compound & space group & system & lab value & theory & remark & effective mass of electrons [mₑ] \\
\hline
YTaO$_4$ (yttrium tantalum oxide) & I4$_1$/amd, #141 & - & - & PBEsol & - & 0.59 \\
NaInO2 & R-3m & +0.5% uniaxial strain along [0001] & - & mBJ & - & 0.43 \\
hexagonal ZnS & - & at p = 5 GPa & ZnS (P63mc) at ambient pressure: electron mass = 0.28 m_e (experimental value quoted from Madelung's 1992 compilation) & LDA & - & 0.18 \\
Cu3LaAl2O6 & C2/m & - & - & r2SCAN & doubtful & 0.95 \\